Calculated properties

## Na2Se2Sr in P-3m1
PET-OMat-S (machine-learned potential) results
V/N: 28.4 A^3/atom

## CuPt-type In0.5Ga0.5As
HSE06 results
V/N: 25.6 A^3/atom

## NiPt2 in I4/mmm
EAM (force field) results
V/N: 13.4 A^3/atom

## KNaTe in P4/nmm
PBEsol results
V/N: 34.1 A^3/atom
lab value: KNaTe (Pnma): volume 33.78 Å³/atom (diffraction)

## Cu3MoNi3Ta in P3m1, superlattice period 2 + 2
r2SCAN results
V/N: 12.4 A^3/atom

## Ag2GeSiY2 in P-6m2, superlattice period 1 + 1
PET-MAD-S 1.6 (machine-learned potential) results
V/N: 21.0 A^3/atom

## Ag2GaInZn2 in Pm
HSE06 results
V/N: 18.2 A^3/atom

## cubic barium lead oxide in Pm-3m
HISS results
V/N: 15.2 A^3/atom
lab value: BaPbO3 (C2/m): volume 15.47 Å³/atom (diffraction)

## AgCa2Mg in P2_1/m
r2SCAN results
V/N: 29.1 A^3/atom

## BaHOCl in P63mc
PBEsol results
V/N: 21.1 A^3/atom

## Cu3Au-type Ir3Nb
r2SCAN results
V/N: 14.9 A^3/atom
lab value: volume 14.72 Å³/atom (diffraction)

## HfTiV6 in P21/m, 2 + 2 superlattice
PET-MAD-S 1.6 (machine-learned potential) results
V/N: 15.1 A^3/atom